Simulation summary

crystal & symmetry & case & theory & remark & result & measured \\
\hline
Ti2PdCu2Zn2 & R-3m & neutral antisite Zn on the Pd sublattice, periodic cell with 28 atoms & r²SCAN+D3(BJ) & - & density of electronic states g(E) within roughly 0.4 eV on either side of the Fermi level 0.425 states/eV per atom; spin polarization near E_F 4.55 %; total spin moment m_s of the cell 4.769 μB; maximum site-projected spin moment 0.514 μB & - \\
Mg3Zr4 & P63/m & - & DFT (PBEsol) & - & bulk modulus B_0 72 GPa & - \\
Au2GeBi2 (1 1 0) & P-1 & d_slab = 7.7 Å & MACE-MPA-0 (machine-learned potential) & - & surface energy σ 0.30 J m⁻² & - \\
VNbO4 (0 1 0) & Pbcn & d_slab = 11.5 Å & DFT (r2SCAN) & - & ionization energy 4.79 eV & - \\
MgZr2N3 (0 0 1) & Pnma & d_slab = 14.3 Å & DFT (r2SCAN) & - & surface energy σ 2.56 J m⁻² & - \\
BaAl2O4 & Ama2 & - & DFT (LDA) & - & atomic volume 14.2 Å³ per atom & BaAl2O4 (P6322): volume 14.88 Å³/atom (diffraction) \\
In2STe2 (1 0 0) & Imm2 & d_slab = 8.7 Å & HSE12 & doubtful: it includes the strain energy of another functional's geometry & surface energy σ 0.29 J m⁻² & - \\
SnZnSeTe & Cm & Sb substitutional on Se, 1 in every 9 substituted & hybrid DFT (HSE06) & - & calculated largest E_g near the Fermi energy 0.280 eV; calculated electronic gap between occupied and empty levels 0.000 eV & - \\
BaPdAg2 (11-20) & R-3m & d_slab = 6.9 Å & DFT (r2SCAN) & - & work function Φ 3.40 eV & - \\
Co2HfCSi & Cmcm & neutral interstitial O, 30-atom simulation cell, with respect to the elemental phases & DFT (r2SCAN) & doubtful & formation energy E_f 0.57 eV & - \\
YAlN2 (0 1 0) & Pna2_1 & d_slab = 7.0 Å & DFT (PBEsol) & - & surface energy σ 1.53 J m⁻² & - \\
Pt4In & C2/c & Cd substitutional on In, 1 in every 6 substituted & optB88-vdW & - & density of electronic states g(E) within roughly 0.4 eV on either side of the Fermi level 0.651 states/eV per atom & - \\
germanium(IV) oxide & C2/c & - & DFT (r2SCAN) & - & atomic volume 13.2 Å³ per atom & GeO2 (P42/mnm): volume 9.22 Å³/atom (diffraction) \\
TaMnPt2 (1 0 0) & I4/mmm & d_slab = 5.8 Å & DFT (LDA) & - & density of electronic states g(E) within roughly 0.2 eV on either side of the Fermi level 0.974 states/eV per atom; spin polarization near E_F -10.34 %; maximum site-projected spin moment 3.772 μB & - \\
Sc2Fe3Ir & R-3m & neutral missing Sc atom, 24-atom simulation cell, with respect to the elemental phases & hybrid DFT (HSE06) & doubtful: it includes the strain energy of another functional's geometry & formation energy E_f 3.94 eV & - \\
Cd2HgS2Te & I-4m2 & Sb substitutional on Te, 1 in every 5 substituted & DD-r²SCANH & - & total spin moment m_s of the cell 3 μB; maximum site-projected spin moment 0.591 μB & - \\
scandium orthoaluminate & - & (010) slab, roughly 8 angstroms thick, using the ordered phase's crystallographic axes, outermost scandium atoms replaced by indium & SOGGA & - & ionization energy 5.57 eV & - \\
ScAgTe2 & P-3m1 & - & HISS+SOC & - & calculated E_gap 0.92 eV & - \\
Ni3Cu2Al & P-3 & - & DFT (LDA) & - & density of electronic states g(E) within roughly 0.4 eV on either side of the Fermi level 0.917 states/eV per atom & - \\
Au3Ag2In4 (11-20) & P3m1 & d_slab = 9.0 Å & WC & doubtful & density of electronic states g(E) within roughly 0.2 eV on either side of the Fermi level 0.432 states/eV per atom & - \\
Ca4Cu & Pm-3m & neutral missing Ca atom (12-fold site), supercell of 40 atoms, under copper-rich conditions & hybrid DFT (HSE06) & doubtful: it includes the strain energy of another functional's geometry & formation energy E_f 0.81 eV & - \\
Hf2MoGa5 & I4/mmm & neutral interstitial N, 32-atom simulation cell, with respect to the elemental phases & optPBE-vdW & doubtful: it includes the strain energy of another functional's geometry & formation energy E_f 0.26 eV & - \\
Zr3CrAl2C2 & P3m1 & - & DFT (r2SCAN) & - & density of electronic states g(E) within roughly 0.4 eV on either side of the Fermi level 0.383 states/eV per atom; spin polarization near E_F 10.56 %; maximum site-projected spin moment 2.167 μB & - \\
ordered Na0.5Li0.5O (11-20) & P6_3/mmc & d_slab = 6.6 Å & HISS & - & EA 0.73 eV & - \\